DFT results

* AgAl$_2$GaSb$_2$Te$_2$ (P-4m2): HSE06 calculated least direct gap 1.22 eV
* KMnCrO4F (Pna21): HSE06 calculated band gap 1.86 eV
* MoN$_2$Ti (Pmmn): PBEsol density 7.53 g/cm³, energy above competing phases 45 meV/atom, states at Fermi level 0.20 per eV per atom
* Mg$_4$NiO$_5$ (R-3m): harmonic phonons (r2SCAN+U, with PBEsol+U's Born charges) lowest optical phonon at Γ (negative if imaginary) by r2SCAN+U 43 cm⁻¹, highest phonon at Γ without the LO shift by r2SCAN+U 722 cm⁻¹, lowest phonon among the waves that double the cell (negative if imaginary) by r2SCAN+U 21 cm⁻¹, most imaginary phonon (negative, or 0 if there is none) by r2SCAN+U 0 cm⁻¹, top of the phonon spectrum by r2SCAN+U 726 cm⁻¹, mean phonon frequency by r2SCAN+U 386 cm⁻¹
* CuO$_4$Pd$_3$ (Pnnm): Boltzmann equation in r2SCAN+rVV10 share of the lattice thermal conductivity that is tunnelling between modes at 300 K by the Boltzmann equation in r2SCAN 0.56 %, mean width of the phonons, as a share of their frequency, at 300 K by the Boltzmann equation in r2SCAN 0.43 %
* Fe$_4$RuSi$_5$ (Pmma), spin-orbit: if heavy: isotropic Eliashberg theory in r2SCAN superconducting temperature by isotropic Eliashberg theory in r2SCAN, with any correction for spin-orbit coupling 0.0 K
* CuS$_2$Zn (R3m), compare: mixture: LDA volume in LDA 17.36 Å³ per atom, formation energy in LDA -0.514 eV per atom
* As$_2$Cd$_3$HgIn$_2$S$_4$ (Pm): HSE06 volume 26.6 Å³ per atom
* KAsS2 (C2/c): r2SCAN+rVV10 net moment 0.00 μB per atom
* Mo$_2$Ru (I4/mmm): r2SCAN volume 15.2 Å³ per atom
* CsCl-type AgLi(210) slab (Pm-3m): r2SCAN surface energy 0.78 J/m²
* CdCl2-type CdBr2 (R-3m): r2SCAN+rVV10 shear modulus 10.6 GPa, Young's modulus 27.3 GPa
* Bi$_5$O$_{15}$V$_3$ (P1): r2SCAN+U volume 14.0 Å³ per atom
* In$_3$O$_4$ (Fd-3m): r2SCAN+rVV10 contrast of the reflectance between polarisations at 555 nm 0 points
* Sm2B4O9 (P-1): r2SCAN volume 9.6 Å³ per atom
* CrInS$_3$ (R-3): r2SCAN (remark: the magnetic order is undecided) net moment 0.60 μB per atom
* Bi$_2$MoO$_6$ (Pca2$_1$), temperature: 900, bands: hse06, carriers: electrons, doping: 19: r2SCAN's bands fitted to HSE06's (with spin-orbit coupling) band gap of the bands used, in HSE06 with spin-orbit coupling 3.20 eV
* K$_2$Se$_5$ (C2/m): r2SCAN volume 28.5 Å³ per atom
* Al$_2$MgSc (P4/mmm): r2SCAN net moment 0.00 μB per atom
* ScReC2 (P63/mmc): r2SCAN net moment 0.00 μB per atom
* FeMo$_4$Re$_2$Ta$_3$(112) slab (P4/mmm): r2SCAN surface energy 3.26 J/m²
* Y4ZrRh2N (C2/c), spin-orbit: if heavy: phonons alone in r2SCAN, at 300 K phonon-limited resistivity at 300 K in r2SCAN, with any correction for spin-orbit coupling 136.20 μΩ cm, mean free path of electrons at 300 K in r2SCAN, with any correction for spin-orbit coupling 2.4 nm
* AlAs$_2$GaSi$_2$ (P3m1): TASK calculated excess of the least direct gap over the band gap in TASK 0.53 eV
* Ca3AuN (R-3c): r2SCAN volume 22.2 Å³ per atom [observed: Ca3AuN (Pm-3m): volume 22.42 Å³/atom (diffraction)]